DFT results

## A-La2O3, phosphorus-on-oxygen substitution (P(O)) (6-fold site), +1.5% biaxial strain in the (0001) plane, 1/18 doping
HSE results
calculated widest gap in the density of states around EF: 2.222 eV
calculated occupied-unoccupied gap: 1.108 eV
total spin magnetic moment of the cell: 1 μ_B
largest local magnetic moment (spin contribution): 0.344 μ_B
expt.: undoped La2O3 (P-3m1): band gap 5.4 eV

## WMoTeSe3 (space group P1), arsenic-on-selenium substitution (As(Se)) (site 3 of 6), 1 out of 12
r2SCAN+rVV10 results
calculated widest gap in the density of states around EF: 0.646 eV
calculated occupied-unoccupied gap: 0.000 eV

## chalcopyrite MgSiAs2 (space group I-42d), neutral Mg-on-Si antisite, 32-atom cell
HSE06+D3(BJ) results
remark: doubtful: the moment doesn't fit the electron count, so bands are partly filled on this k-mesh
calculated widest gap in the density of states around EF: 1.555 eV
calculated occupied-unoccupied gap: 0.000 eV
total spin magnetic moment of the cell: 1.7 μ_B
largest local magnetic moment (spin contribution): 0.146 μ_B
expt.: undoped MgSiAs2 (I-42d): optical gap 1.83 eV (at an unstated temperature)

## SnSi3O8 (space group C2/m)
HSE06@PBE results
calculated widest gap in the density of states around EF: 5.020 eV
calculated occupied-unoccupied gap: 5.020 eV

## CuCrS2 (space group R3m)
HSE results
calculated widest gap in the density of states around EF: 1.451 eV
calculated occupied-unoccupied gap: 1.451 eV
largest local magnetic moment (spin contribution): 3.119 μ_B
expt.: ordered moment 2.37 μB (for Cr, by neutron diffraction); CuCrS2 (R3m): band gap 0.83 eV (nanostructure, UV-vis-NIR absorption)

## LaCuOSe (space group P4/nmm), strontium-on-lanthanum substitution (Sr(La)), with 12.5% strontium
PBEsol+D3 results
calculated widest gap in the density of states around EF: 1.655 eV
calculated occupied-unoccupied gap: 0.000 eV
expt.: undoped LaCuOSe (ZrCuSiAs type, P4/nmm): band gap 2.8 eV

## spinel CdIn2O4
GGA-PBE results
calculated widest gap in the density of states around EF: 0.930 eV
calculated occupied-unoccupied gap: 0.930 eV

## AlSb (space group F-43m), indium-on-aluminum substitution (In(Al)), 1 out of 16
HSE06@PBE results
calculated widest gap in the density of states around EF: 1.746 eV
calculated occupied-unoccupied gap: 1.746 eV
expt.: undoped AlSb (F-43m): band gap 1.65 eV (indirect)

## Tl6SeI5 (space group Imm2), dopants on mutually distant sites
r²SCAN results
calculated widest gap in the density of states around EF: 1.850 eV
calculated occupied-unoccupied gap: 0.000 eV

## Ga2AlP3 (space group P3m1), sulfur-on-phosphorus substitution (S(P)) (site 3 of 6), with 16.7% sulfur
GGA-PBEsol results
remark: doubtful
calculated widest gap in the density of states around EF: 0.495 eV

## In3GaSe2S2 (space group P3m1), aluminum-on-gallium substitution (Al(Ga)), -3% biaxial strain in the (0001) plane, 1/4 doping
PBE0@PBE results
calculated widest gap in the density of states around EF: 2.671 eV
calculated occupied-unoccupied gap: 2.671 eV

## MgZn2S3 (space group P3m1), neutral S vacancy (next to 4 Zn), under +1% of biaxial strain in the (0001) plane ({111} on the underlying cubic axes), 24-atom cell
HSE06@PBE results
calculated widest gap in the density of states around EF: 2.265 eV
calculated occupied-unoccupied gap: 2.265 eV

## Rb4STe (space group R-3m)
HSE06@PBE results
calculated widest gap in the density of states around EF: 2.519 eV
calculated occupied-unoccupied gap: 2.519 eV

## rock-salt PbTe (space group Fm-3m), Sb substituting for Pb, 6.25% Sb
GGA-PBEsol results
calculated widest gap in the density of states around EF: 0.400 eV
calculated occupied-unoccupied gap: 0.000 eV
expt.: undoped PbTe (Fm-3m): band gap 0.3 eV (298 K)

## Y2CdP2Br2 (space group R3m), selenium-on-bromine substitution (Se(Br)) (3-fold site), with 12.5% selenium
GGA-PBE results
remark: doubtful: the moment doesn't fit the electron count, so bands are partly filled on this k-mesh
calculated widest gap in the density of states around EF: 0.323 eV
calculated occupied-unoccupied gap: 0.000 eV

## Cd2Ta2O7 (space group Fd-3m), thallium-on-cadmium substitution (Tl(Cd)), 1 out of 8
GGA-PBEsol results
remark: doubtful: the moment doesn't fit the electron count, so bands are partly filled on this k-mesh
calculated widest gap in the density of states around EF: 1.042 eV
calculated occupied-unoccupied gap: 0.000 eV
expt.: undoped Cd2Ta2O7 (Fd-3m): band gap 3.35 eV